Simulation summary

When a (101)-cut slab of TiSb₂ (about 11 Å thick, with Al for the outermost Sb) is calculated with LDA, the work function is 4.26 eV.
We ran PBE on the (100) surface of CoWP (space group Pnma) (5.8 Å film) and found that its work function is 4.93 eV.
When the BaAgNiP₂ (100) surface (space group I-4m2, no. 119) (8.2 Å film) is calculated with LDA, the work function is 4.12 eV.
We ran LDA on a nanosheet of MoSeTe (space group P2₁/m, no. 11) (2 layers) and found that its work function is 4.95 eV.
Experiment gives SiC (hexagonal (listed as wurtzite), P63mc) a work function of 4.4 eV. When the SiC (11-20) surface (space group P3m1, no. 156) (4.6 Å film) is calculated with HSE06, the work function is 4.84 eV.
When the PdPtGe₂ (100) surface (space group Pmn2₁, no. 31) (5.5 Å film) is calculated with PBEsol, the work function is 4.64 eV.
When a nanosheet of TiMoTe₄ (space group C2/m, no. 12) (1 layer) is calculated with LDA, the work function is 5.29 eV.
When a V_Sb× center in a sheet of BiSbSe₃ (35-atom cell) is calculated with LDA, the work function is 5.69 eV.
Experimentally, the (110) surface of Fe (Im-3m) has a work function of 5.12 eV ((110) face). We ran PBEsol on the α-Fe (110) surface (11.9 Å film) and found that its work function is 4.96 eV.
We ran PBE on a (001)-cut slab of Cu₂Sb (about 12 Å thick, with Ge for the outermost Sb) and found that its work function is 4.44 eV.
We ran PBEsol on the (110) surface of Ti2CN (space group P4/mmm) (6.4 Å film) and found that its work function is 3.57 eV.
We ran PBE on a (111) film of ScPt3 (about 9 Å thick) and found that its work function is 4.86 eV.